Calculated properties

HfZr2SiO8 [C222]
functional: PBEsol
conduction-band effective mass: 0.87 m0

Li4TaIr3O8 [R-3m]
functional: PBEsol
spin polarization P close to the Fermi level: 43.96 %

ordered Mg0.75Zn0.25O [Pm-3m]
functional: PET-MAD-S 1.6 (machine-learned potential)
energy per atom referenced to the P3m1 structure: -77.41 meV/atom

Li2HfWO6 [C2], +1.6% uniaxial strain parallel to [001]
functional: CHGNet 0.3.0 (machine-learned potential)
total energy per atom referenced to zero strain: 0.751 meV/atom
uniaxial stress (tension positive): 1.147 GPa

Sn2Pb2Se3Te [P4/mmm]
functional: LDA
K0: 55 GPa

Rb2CaZnF6 [P4/mmm]
functional: HSE06@PBE
calculated E_gap: 7.23 eV

TiWCo4 [F-43m], +0.75% biaxial strain in the (111) plane
functional: MACE-MPA-0 (machine-learned potential)
cell volume per atom: 12.3 Å³/atom

K2TaNbO6 [R3m]
functional: PBE
conduction-band effective mass: 0.42 m0

Ti2Mo2Ge3Si5 [Amm2]
functional: optB88-vdW
formation energy per atom: -0.15 eV atom⁻¹

ordered In0.875Ga0.125As [Pm], -1.5% (001) biaxial strain
functional: LDA
maximum distance from In to its first-shell neighbors: 2.624 Å
strain component in the direction normal to (001): 0.941 %

ordered In0.5Ga0.5N [P3m1], +1% (0001) biaxial strain
functional: PBE
cell volume per atom: 14.1 Å³/atom

AlBN2 [P3m1], +1.2% uniaxial strain parallel to [0001]
functional: PBE
total energy per atom referenced to zero strain: 2.233 meV/atom
uniaxial stress (tension positive): 6.997 GPa

WTe2, two-dimensional crystal
functional: PBEsol
CBM depth below vacuum: 3.54 eV

BiSb3Te6, sheet, +1.5% biaxial strain in its plane
functional: PBEsol
calculated E_gap: 0.57 eV

ordered Na0.8Li0.2F [R-3m]
functional: SevenNet-l3i5 (machine-learned potential)
cell volume per atom: 12.0 Å³/atom

ordered SnSe0.5Te0.5 [Cm]
functional: PET-OMat-S (machine-learned potential)
cell volume per atom: 30.7 Å³/atom

FeAl2 [I4/mmm], same cell size and shape as RuAl2
functional: PBEsol
nearest-neighbor distance averaged over all atoms: 2.564 Å
average distance from the Fe site to its 14 nearest neighbors: 2.772 Å

moncheite (PtTe2)
functional: MS2
calculated E_gap: 0.00 eV
observed: PtTe2 (layered 1T, P-3m1): band gap = 0.5 eV (monolayer, scanning tunneling spectroscopy)

Li2Fe3TeO8 [P63mc], +1.5% (0001) biaxial strain
functional: MACE-MPA-0 (machine-learned potential)
total energy per atom referenced to zero strain: 3.232 meV/atom
⟨σ∥⟩ (tension positive): 3.024 GPa

Sr2CrGe2O8 [P4bm]
functional: PBE+U
net magnetic moment μ: 0.15 μB per atom

ordered MoS1.5Te0.5 [P3m1]
functional: r2SCAN+rVV10
length of lattice vector a: 3.261 Å
c lattice constant: 12.85 Å
calculated density: 5.837 g/cc
nearest-neighbor distance averaged over all atoms: 2.465 Å

CsCl-type LiAg [Pm-3m]
functional: PBEsol
second-order elastic constant C44: 35.93 GPa
Hill-averaged Poisson ratio: 0.374

InAl2P2As [P3m1], +1.12% shear, axes [1-100] and [11-20]
functional: PBE
lowest q = 0 optical phonon frequency ν_opt (minus sign if imaginary): 54.75 1/cm

ordered ZnS0.5Se0.5 [Cm]
functional: PET-OMat-S (machine-learned potential)
cell volume per atom: 21.9 Å³/atom

wurtzite ZnS [P63mc], +1.2% shear, axes [11-20] and [1-100]
functional: Stillinger-Weber (force field)
lowest q = 0 optical phonon frequency ν_opt (minus sign if imaginary): 84.77 1/cm

K3Sb2Cl9 [P321], +1.5% (0001) biaxial strain
functional: MACE-MPA-0 (machine-learned potential)
cell volume per atom: 35.0 Å³/atom

ordered Mg0.25Zn0.75Se [P3m1], biaxially strained by +4.5% in the (0001) plane, cell otherwise fixed
functional: LDA
total energy per atom referenced to zero strain: 38.23 meV/atom
⟨σ∥⟩ (tension positive): 5.587 GPa

Ba2ZrTiO6 [P4/mmm], -1.6% (110) biaxial strain
functional: SevenNet-0+D3(BJ) (machine-learned potential)
total energy per atom referenced to zero strain: 7.795 meV/atom
⟨σ∥⟩ (tension positive): -5.732 GPa

wurtzite CdSe [P63mc], +1.6% (0001) biaxial strain
functional: LDA
lowest q = 0 optical phonon frequency ν_opt (minus sign if imaginary): 34.52 1/cm

NaMnP [P4/nmm]
functional: PBE
length of lattice vector a: 3.755 Å
c lattice constant: 7.083 Å
calculated density: 3.621 g/cc
nearest-neighbor distance averaged over all atoms: 2.502 Å
observed: a = 4.086, c = 6.884 Å (neutron powder diffraction), density = 3.13 g/cm³ (Cu2Sb type, measured density)

Cd3InAlO6 [R3m]
functional: SevenNet-l3i5 (machine-learned potential)
formation energy per atom: -1.53 eV atom⁻¹

MgB2TiO6 [R-3]
functional: PBE
remark: doubtful
hole effective mass (harmonic mean over directions): 1.870 m0